DFT results

| Crystal | Symmetry | Case | Theory | Result | measured |
|---|---|---|---|---|---|
| γ′-trinickel aluminide | Pm-3m, No. 221 | pressurized to 12 GPa | DFT-r2SCAN | electronic density of states near the Fermi level (within about 0.2 eV) 0.555 states/eV per atom; mean carrier speed at the Fermi energy 3.308 10⁵ m/s; spin polarization ratio near the Fermi energy -61.85 %; maximum local spin moment 0.316 Bohr magnetons | Ni3Al (cubic Cu3Au type (L1_2), Pm-3m) at ambient pressure: ordered moment 0.075 μB (for Ni, magnetisation) |
| MoSn2 | P6222 | -0.8% biaxial strain in the (0001) plane | DFT-PBE | computed bandgap 0.22 eV | - |
| Mg4AsBr5 | P-62m, No. 189 | - | SevenNet-l3i5 (machine-learned potential) | Voigt–Reuss–Hill shear modulus 8.81 GPa; Young's modulus (Voigt–Reuss–Hill average) 24.17 GPa; C11 37.55 GPa; C12 33.02 GPa; C13 17.14 GPa; C33 74.68 GPa | - |
| sulvanite-type copper tantalum selenide | P-43m, No. 215 | under uniaxial strain of +0.8% in the [111] direction | DFT-r2SCAN | direction-averaged hole mass m_h (harmonic mean) 0.652 m₀; E_strained − E_unstrained 0.237 meV atom⁻¹; σ_uniaxial (tensile > 0) 0.413 GPa | - |